Hf2Se3Te, sheet, +0.8% biaxial strain in its plane
functional: GGA-PBEsol
remark: doubtful
density of states within about 0.2 eV of the Fermi level: 0.099 states/eV per atom

cubic bismuth [Fm-3m]
functional: SevenNet-0 (machine-learned potential)
volume: 31.6 Å³/atom
lab value: Bi (R-3m): volume = 35.38 Å³/atom (diffraction)

monoclinic Bi3 Nb2 Ta1 [Cm]
functional: GGA-PBE
bulk modulus: 111 GPa

In7AlSb7As [Pm]
functional: r²SCAN
volume: 33.6 Å³/atom